First-principles data

Calculations on Ga<sub>3</sub>In<sub>5</sub>Te<sub>4</sub>Se<sub>4</sub> (P3m1) with PBEsol+D3(BJ) (remark: doubtful: it includes the strain energy of another functional's geometry) yield an E<sub>f</sub> of -0.3 eV atom⁻¹.
With DFT-r2SCAN, we obtain for BiPd<sub>2</sub>Te (P-6m2) an atomic volume of 22 Å³/atom.
In the lab, MnRbCl3 (hexagonal, hexagonal BaTiO3 type, P63/mmc) shows a density of 3.09 g/cm³ (pycnometry). Calculations on MnRbCl<sub>3</sub> (P4/mbm) (parallel spins) with DFT-PBEsol yield a lattice constant a of 7.054 angstrom, a lattice parameter c of 4.988 angstrom, a density ρ of 3.302 g/cc and an average nearest-neighbor distance of 2.696 angstrom.
With optB88-vdW, we obtain for Pd<sub>2</sub>Se<sub>3</sub> (R-3m) (P = 3 GPa) a N(E) within ~0.2 eV of E<sub>F</sub> of 0.528 states/eV per atom.
Calculations on Rh<sub>5</sub>NiCe<sub>2</sub>B<sub>2</sub> (I4/mmm) with DFT-PBEsol yield a spin polarisation in the vicinity of the Fermi level of 72.93 % and a largest single-site spin moment (m<sub>max</sub>) of 0.407 μ_B.
Calculations on SnC<sub>6</sub>Si (Amm2) (under uniaxial strain of +1% in the [010] direction) with mBEEF (remark: doubtful: the k-mesh, or the interpolation on it, may be too coarse) yield a reflectivity R(λ = 589 nm) of 15.91 %, a real part of the complex refractive index at 589 nm of 1.458 and an extinction coefficient κ (λ = 589 nm) of 0.946.
Calculations on ScYLa<sub>2</sub>O<sub>6</sub> (P-6m2) (under uniaxial strain of -3% in the [0001] direction, other dimensions fixed) with DFT-HSE06 yield a theoretical direct band gap of 3.037 eV, an E<sub>strain</sub> of 20.30 meV/atom and a tension-positive uniaxial stress of -11.09 GPa.
Calculations on C<sub>20</sub>H<sub>10</sub>N<sub>4</sub>S<sub>2</sub> (P-1) (P = 2 GPa) with B3LYP yield a theoretical bandgap of 1.4 eV.
With HSE06+D3, we obtain for CF5NS2 (P-1) (+1% biaxial strain in the (100) plane) (remark: doubtful) an electron effective mass m* of 4.21 m_e.
Calculations on Fe6CoNi (P-6m2) with EAM (force field) (remark: without LO-TO splitting) yield a highest phonon wavenumber at q = 0 (without LO–TO splitting) of 274 cm^-1.
Calculations on B2 CoTi with r²SCAN+SOC yield a magnetic moment per atom of 0.4 Bohr magnetons per atom.
When Pt2Li (Fd-3m) is measured, the volume is 18.29 Å³/atom (diffraction). Calculations on Pt2Li (Fd-3m) with DFT-PBEsol yield an atomic volume of 17 Å³/atom.